DFT results

PET-OMat-S (machine-learned potential) run on RbMgCrCl6 in P312 finished: volume per atom = 29.1 A^3/atom
WC run on Pt2Ti3Si4 in P3m1 (remark: doubtful: it includes the strain energy of another functional's geometry) finished: ΔE_f = -0.48 eV/atom
GGA-PBEsol run on CaIr2Ga2 in P4/mbm finished: mean density of states in a window of roughly ±0.2 eV centred on E_F = 0.279 states/eV per atom
r²SCAN run on NaHg2GaS4 in I-42m finished: hole effective mass (harmonic mean over directions) = 0.409 m_e
LAK run on CoNi in Pm-3m finished: mean density of states in a window of roughly ±0.2 eV centred on E_F = 0.981 states/eV per atom, average Fermi velocity = 4.063 10⁵ m/s, spin polarisation near the Fermi level = -72.53 %, max. atomic spin moment m_s = 2.019 μ_B; vs experiment: CoNi (alloy, Fm-3m): ordered moment = 1.8 μB (for Co, neutron diffuse scattering)
LDA run on Cs5AuO2Te in P4/mmm finished: average electron effective mass = 0.53 m_e
r²SCAN run on Mn2STe in Pmc21 finished: max. atomic spin moment m_s = 4.490 μ_B
rVV10 run on HfZrTi2Fe2Ru2 in P-4m2 finished: computed E_gap = 0.00 eV